Calculated properties

Within r²SCAN+SOC, tetragonal Nb₇Pt [I4/mmm, #139] is found to have a theoretical bandgap of 0.00 eV.
Ca4Cu2SbAsBi2 [Cm] was studied in LDA, where its density of states within about 0.2 eV of the Fermi energy equals 0.473 states/eV per atom.
BaMnSnSb [Cmcm] was studied in HISS, where its theoretical bandgap equals 0.00 eV.
Within rev-vdW-DF2, Sr3BaS4 [Pm-3m] is found to have a second-order elastic constant C44 of 24.50 GPa, a Poisson's ratio (Voigt–Reuss–Hill average) of 0.229, a polycrystalline longitudinal sound velocity of 4.961 km/s, a transverse sound velocity v_t of the polycrystalline aggregate of 2.943 km/s and a Debye temperature from elastic wave velocities of 315.0 K.
Within r²SCAN, trigonal Sn₂GeC₉ [P3m1, #156] is found to have a V/N of 9.7 A^3/atom.
Within r²SCAN, cubic Ba₂CrNbS₆ [Fm-3m, #225] (remark: not the ground state) is found to have a highest Γ-point phonon frequency of the simulation cell of 440.2 cm-1 and a max. atomic spin moment m_s of 2.733 Bohr magnetons.
Within PBEsol, monoclinic Pb₂CdSn₃Se₆ [C2/m, #12] is found to have a Debye temperature from elastic wave velocities of 215.1 K.
Experimentally, MnAlGe (P4/nmm) has a volume of 15.15 Å³/atom (diffraction). MnAlGe [I4mm] was studied in WC, where its V/N equals 12.9 A^3/atom.
Within GLLB-SC, HfSnO4 [I-4m2] (-0.8% biaxial strain in the (110) plane) is found to have a theoretical bandgap of 5.89 eV.
NbTiGe2 [P2/m] was studied in GAM, where its density of states within about 0.2 eV of the Fermi energy equals 0.591 states/eV per atom, its average Fermi velocity equals 4.195 10⁵ m/s, its direction-averaged Drude plasma frequency equals 5.199 eV and its ⟨ρλ⟩ (orientational average) equals 10.53 10⁻¹⁶ Ω m².
Within PBEsol, triclinic ordered ZnSiPSb₀.₅As₀.₅ [P1, #1] (remark: doubtful) is found to have a total (electronic + ionic) dielectric constant of 14.7.
Within PBEsol, cubic trimolybdenum phosphide (Mo₃P) [Pm-3n, #223] (remark: doubtful) is found to have a density of states within about 0.2 eV of the Fermi energy of 0.545 states/eV per atom.